Simulation summary

Task: estimate the DFT (LDA) result for hexagonal zinc monosulfide in No. 186 (ε_biax = +1% in the (0001) plane).
Answer: calculated band gap 1.76 eV
Measurements on unstrained ZnS (phase not stated) find a band gap of 3.67 eV (bulk).

Q: What does r²SCAN+SOC give for cubic Al2PtRh in No. 225?
A: The calculated band gap is 0.00 eV.

Task: estimate the DFT-HSE06 result for tetragonal HgCd2MgSe4 in No. 121 (ε_biax = -2.4% in the (001) plane).
Answer: calculated band gap 1.54 eV

Q: What does DFT-PBEsol give for orthorhombic ReHfB2 in No. 38?
A: The calculated band gap is 0.00 eV.

Q: What does DFT-HSE06 give for tetragonal Cu3YCa2 in No. 123?
A: The calculated band gap is 0.00 eV.

Task: estimate the r²SCAN+SOC result for tetragonal Bi2Ru2ZrHf in No. 115 (same cell size and shape as HfZrRu2Sb2).
Answer: calculated band gap 0.00 eV

Q: What does DFT-HSE06 give for tetragonal CdPb4S5 in No. 87?
A: The calculated band gap is 1.45 eV.

Q: What does PBE0 give for tetragonal In5P2As3 in No. 119?
A: The calculated band gap is 1.12 eV.
Experimentally, In5P2As3 (alloy, F-43m) has a band gap of 0.79 eV (film, 77 K, photoluminescence).

Task: estimate the DFT-HSE06 result for GaAlN2 in P4/nmm (+1.6% biaxial strain in the (001) plane).
Answer: calculated band gap 3.12 eV

Task: estimate the TASK result for tetragonal BTaO4 in No. 141.
Answer: calculated band gap 4.61 eV

Q: What does GLLB-SC give for monoclinic Mg2Sr3BaAs4 in No. 8 (ε = +1.5% along [001], all other strain components zero)?
A: The calculated band gap is 2.32 eV.

Task: estimate the DFT-PBEsol result for tetragonal aluminum orthoarsenate in No. 82.
Answer: calculated band gap 4.38 eV

Q: What does DFT-HSE06 give for monoclinic strontium titanium trioxide in No. 11 (ε_[001] = -3%, uniaxial)?
A: The calculated band gap is 5.79 eV.
When unstrained SrTiO3 (Pm-3m) is measured, the band gap is 3.2 eV (powder, photoelectrochemical photocurrent spectrum).

Q: What does r²SCAN+SOC give for trigonal ReNb2ZrS8 in No. 156?
A: The calculated band gap is 0.00 eV.

Task: estimate the mBEEF result for MoO2 in P42/mnm (on the lattice of VO2).
Answer: calculated band gap 0.00 eV

Task: estimate the DFT-HSE06 result for LuPtP in P-6m2.
Answer: calculated band gap 0.00 eV